Within AM05, Sr2NbTiO6 (No. 123) (shear strain of +0.75% between the [110] and [001] directions) is found to have a computed band gap of 0.00 eV.
Within r²SCANh, ZrSi2GeO8 (No. 2) (at 12 GPa) is found to have a computed smallest direct gap of 4.402 eV.
Experimentally, Ca2NH (Fd-3m) at ambient pressure has a volume of 16.28 Å³/atom (293 K, diffraction). calcium nitride hydride (Ca2NH) (No. 187) (at 6 GPa) was studied in LAK, where its volume equals 16.7 Å³/atom.
Heusler MnNi2Sb (No. 225) was studied in MACE-MPA-0 (machine-learned potential), where its shear modulus (Hill average) equals 27.04 GPa, its Young's modulus (Hill average) equals 75.94 GPa, its elastic constant C11 equals 140.6 GPa, its elastic constant C12 equals 128.1 GPa, its elastic constant C44 equals 63.38 GPa and its Poisson's ratio (Hill average) equals 0.404.
CdSnO3 (C2/m) (+1.2% uniaxial strain along [010]) was studied in r2SCAN (remark: doubtful), where its hole mass (harmonic mean over directions) equals 2.938 m_e.
Within PBEsol, Mg2SnTiO6 (No. 123) (at 3 GPa) is found to have a volume of 11.7 Å³/atom.
Within LDA, Ti4SSe7 (No. 156) is found to have a computed band gap of 0.00 eV.
dicalcium germanide (Ca2Ge) (No. 225) was studied in PBE (remark: doubtful), where its static dielectric constant equals 19.6.
BeGa2O4 (No. 11) (+2.4% (001) biaxial strain) was studied in PET-OMat-S+D3(BJ) (machine-learned potential), where its lowest optical phonon at the zone centre (negative if imaginary) equals 77.70 cm⁻¹.
Within LDA, Cd2SSe (No. 115) (+3% biaxial strain parallel to (110), zero out-of-plane strain) is found to have an energy relative to the unstrained cell of 17.25 meV/atom and a mean in-plane stress, positive in tension of 3.335 GPa.
ScCuOSe (No. 25) (in the ScCuOTe lattice) was studied in MACE-MPA-0 (machine-learned potential) (remark: doubtful: it relaxed to a cell whose proportions differ from the given one's by over 8%), where its lowest optical phonon at the zone centre (negative if imaginary) equals 71.55 cm⁻¹.
Within MACE-MPA-0 (machine-learned potential), Li2TaNbO6 (No. 5) is found to have a volume of 12.6 Å³/atom.